Q: What does r²SCAN+rVV10 give for WSe₂ (tungsten diselenide) (space group No. 187)?
A: The calculated bandgap is 1.2 eV.
Experiment gives WSe2 (P63/mmc) a band gap of 1.22 eV (indirect).

Task: estimate the HSE06 result for Ba₂Cu₂HfS₅ (space group No. 12).
Answer: formation energy -1.6 eV atom⁻¹

Q: What does HSE06 give for Cr3Si-type triniobium aluminide?
A: The formation energy is -0.2 eV atom⁻¹.
Measurements on it find a formation enthalpy of -0.2 eV/atom (powder, 298 K, Knudsen effusion vapour pressure).

Q: What does r2SCAN give for Na₂SiAsP (space group No. 46)?
A: The formation energy is -0.5 eV atom⁻¹.